Simulation summary

Na2FeC5N6H4O3 (Pnnm), (001) in-plane biaxial strain of -1% by DSH → calculated E_gap 6.10 eV; vs expt.: unstrained Na2FeC5N6H4O3 (Pnnm): optical gap = 2.45 eV (single crystal, along a, 100 K, polarized absorption)
MoCr2Ge (Ama2) by PBEsol+DMFT → calculated E_gap 0.00 eV
LiBi4Nb3O14 (C2/c) by r2SCAN meta-GGA → calculated E_gap 3.20 eV; vs expt.: band gap = 3.0 eV (UV-visible spectra)
RaCaScNbO6 (F-43m) by HSE06 hybrid DFT → calculated E_gap 4.33 eV